DFT results

According to r2SCAN, Cd2InPaO6 [R3, No. 146] has a cell volume per atom of 13.9 Å^3/atom.

According to r2SCAN, Zr2AuP [R-3m] has a ΔEf of -1.03 eV atom⁻¹.

At the r2SCAN level, V3MnFe2 [P4/mmm, No. 123] shows an imaginary dielectric function ε2 (interband only) at 0.5 eV of 85, an imaginary dielectric function ε2 (interband only) at 0.75 eV of 48, an imaginary dielectric function ε2 (interband only) at 1 eV of 25, an imaginary dielectric function ε2 (interband only) at 1.25 eV of 20, an imaginary dielectric function ε2 (interband only) at 1.5 eV of 19 and an imaginary dielectric function ε2 (interband only) at 2 eV of 17.

According to HSE06, EuCrO3 [Pnma, No. 62] has a largest unsigned sphere-projected magnetic moment among europium sites of 5.92 Bohr magnetons and a largest unsigned sphere-projected magnetic moment among chromium sites of 2.40 Bohr magnetons. When it is measured, the ordered moment is 2.4 μB (for Cr, 3.5 K, neutron powder diffraction).